DFT results

compound; symmetry; experimental value; method; volume [Å³ per atom]
SrCd2; Imma; volume = 28.46 Å³/atom (diffraction); r2SCAN; 29.0
Cs3Cu2Br5; Pnma; volume = 35.68 Å³/atom (diffraction); r2SCAN+rVV10; 34.6
YSnBr5; P21/m; -; r2SCAN+rVV10; 31.2
monoclinic La2PtZnIn; P21/m; -; r2SCAN; 26.1
monoclinic Na2MgUTe4; P2/m; -; r2SCAN+rVV10; 30.3
monoclinic Y8RhAu2; C2/m; -; r2SCAN; 26.8
tetragonal CsF2; I4/mmm; -; r2SCAN; 23.0
monoclinic InCmBr6; C2; -; r2SCAN+rVV10; 33.4
orthorhombic Pd14CuIn; Amm2; -; r2SCAN; 15.0
tetragonal LaNi4In6; I-42m; -; r2SCAN; 19.6
orthorhombic Ca6Pd2Ga; Immm; -; r2SCAN; 28.6
Sr2GeO4; P21/m; -; r2SCAN; 15.7
orthorhombic Ca3Au3Ga2; Cmcm; -; r2SCAN; 22.6
Cs3LaP2S8; P21; -; r2SCAN+rVV10; 29.0
orthorhombic Tl2SrMnF6; Pmmn; -; r2SCAN+U; 18.0
monoclinic Pu2Cl5; C2/c; -; r2SCAN+U; 26.1